RbCsAg₄P₂ in I4̄m2; PBEsol; average volume per atom 31.2 Å^3/atom
SrCaSn₃O₈ in Cm; rigid-ion Morse (force field); average volume per atom 14.5 Å^3/atom
SbF₃ in Ama2, at 1 GPa; HSE06+D3; average volume per atom 15.7 Å^3/atom; vs expt.: SbF3 (Ama2) at ambient pressure: volume 16.76 Å³/atom (diffraction)
FrK₃I₄ in Cmmm; r2SCAN; average volume per atom 49.2 Å^3/atom
Ti₆ZnSb₂ in P6̄2m; HSE06; average volume per atom 17.7 Å^3/atom
antiperovskite Ca3SnO in Pm-3m; optPBE-vdW; average volume per atom 22.7 Å^3/atom; vs expt.: volume 22.59 Å³/atom (diffraction)
Zn₂CdGe₃As₆ in C2; WC; average volume per atom 23.9 Å^3/atom
ZrGa₂ in Cmcm; r2SCAN; average volume per atom 18.3 Å^3/atom; vs expt.: ZrGa2 (Cmmm): volume 17.69 Å³/atom (diffraction)
Au₂Cu in P4/nmm; PET-MAD-S 1.6 (machine-learned potential); average volume per atom 15.7 Å^3/atom
Lu₄Se₃O₄ in Amm2; PBEsol0; average volume per atom 16.6 Å^3/atom
Ti2WAl in P4/mmm; LDA; average volume per atom 15.3 Å^3/atom
Ti₂IClBr₄ in Pm; HSE06+D3(BJ); average volume per atom 27.6 Å^3/atom
AlAsS3Se in P1; SevenNet-l3i5 (machine-learned potential); average volume per atom 26.1 Å^3/atom
BeO in Pm-3n, at 10 GPa; r²SCAN+D4; average volume per atom 7.9 Å^3/atom; vs expt.: BeO (P63mc) at ambient pressure: volume 6.90 Å³/atom (diffraction)
MgCdTe₂ in P4̄m2, +2.4% equibiaxial strain in (001); LAK; average volume per atom 36.6 Å^3/atom
BaN2 in C2/c; r2SCAN; average volume per atom 18.5 Å^3/atom; vs expt.: volume 18.39 Å³/atom (295 K, diffraction)
BaZrO₃ in R3̄; r2SCAN; average volume per atom 16.4 Å^3/atom; vs expt.: BaZrO3 (Pm-3m): volume 14.73 Å³/atom (diffraction)
SiSO in I2₁2₁2₁; PET-OMAD-S (machine-learned potential); average volume per atom 18.2 Å^3/atom
LiCd₂GaS₄ in I4̄2m, +1.5% equibiaxial strain in (001); r2SCAN; average volume per atom 22.9 Å^3/atom
GaInS₂ in R3m; PBEsol; average volume per atom 21.0 Å^3/atom
O1-NiO₂ in P3̄m1, +0.75% strain applied along the [11̄00] axis; r²SCAN+D3(BJ); average volume per atom 9.7 Å^3/atom
LiAu₂Sn in Fm3̄m; vdW-DF-cx; average volume per atom 18.0 Å^3/atom
Ca₂AuP in R3m; optB88-vdW; average volume per atom 26.6 Å^3/atom
TaCo₂Ni in P4/mmm; PBEsol; average volume per atom 11.7 Å^3/atom
VPt₃ in Pm3̄m, +2% strain applied along the [111] axis; vdW-DF-cx; average volume per atom 14.7 Å^3/atom; vs expt.: unstrained VPt3 (Pm-3m): volume 14.59 Å³/atom (diffraction)
MgZrPtAg in F4̄3m; LDA; average volume per atom 17.1 Å^3/atom
RuNi₃ in I4/mmm; r²SCAN+rVV10; average volume per atom 11.1 Å^3/atom
LaYPtZn in Amm2; r²SCAN+SOC; average volume per atom 24.5 Å^3/atom
W₃Mo₃Al₂ in R32; HSE06; average volume per atom 15.1 Å^3/atom
Mg₃BN₃ in P4/mmm, at 12 GPa; PBEsol; average volume per atom 9.8 Å^3/atom; vs expt.: Mg3BN3 (P63/mmc) at ambient pressure: volume 12.46 Å³/atom (diffraction)
YbPdCu₄ in F4̄3m; HSE06; average volume per atom 15.0 Å^3/atom
CsPS3 in Immm; r2SCAN; average volume per atom 31.5 Å^3/atom